Calculated properties

W5Si3-type V5Si3 by BEEF-vdW → unit-cell edge length a 9.395 angstrom, cell parameter along the c axis 4.721 angstrom; vs experimental value: a = 9.41, c = 4.747 Å (W5Si3 type)
hexagonal Pd2Ge (space group P-62m) by r2SCAN+D4 → total magnetic moment per atom 0.00 μB/atom
Heusler Ni2TiIn by DFT (PBE) → enthalpy of formation -0.35 eV per atom; vs experimental value: formation enthalpy = -114 kJ/mol (by high-temperature direct reaction calorimetry)
NaSb (space group P2_1/c) by PBE0 → calculated direct band gap 1.70 eV; vs experimental value: band gap = 0.82 eV
wurtzite AlN (space group P63mc) by r2SCAN0 → high-frequency dielectric constant 3.96; vs experimental value: electronic permittivity = 4.6
Ag2In2GeSe6 (space group Cc) by DFT (PBEsol) → unit-cell edge length a 12.650 angstrom, lattice constant b 7.500 angstrom, cell parameter along the c axis 12.609 angstrom, β 109.97 °; vs experimental value: a = 12.692, b = 7.492, c = 12.644 Å (on the paper's own axes)
Ta4AlC3 MAX phase by r2SCAN meta-GGA → bulk modulus 250 GPa; vs experimental value: bulk modulus = 261 GPa (high-pressure X-ray diffraction)
fluorite CdF2 (space group Fm-3m) by MS2 → mean atomic volume 13.1 A^3/atom; vs experimental value: volume = 13.03 Å³/atom (diffraction)
rock-salt SnTe (space group Fm-3m) by PBEsol, harmonic, on the crystal relaxed again in that → zone-center TO phonon frequency 33.8 cm^-1; vs experimental value: zone-centre TO phonon = 3.2 meV (rock salt, 4 K)
B27 FeB by revPBE → total magnetic moment per atom 0.60 μB/atom; vs experimental value: saturation moment per atom = 0.56 μB (FeB type, bulk magnetic measurements)
LaB6 (space group Pm-3m) by revPBE → polycrystalline shear modulus G 125 GPa, isotropic modulus of elasticity E 301 GPa, ν_iso 0.203, elastic stiffness c11 458 GPa, elastic stiffness c12 24.0 GPa, elastic stiffness c13 24.0 GPa; vs experimental value: Young's modulus = 479 GPa (298 K), Poisson's ratio = 0.2, C11 = 474 GPa (single crystal, 200 K, ultrasonic), C12 = 18.2 GPa (single crystal, 300 K, sound velocity)
cubic perovskite KNiF3 by B3LYP → bulk modulus 79 GPa; vs experimental value: bulk modulus = 85 GPa (from the measured elastic constants of Rousseau et al. 1974)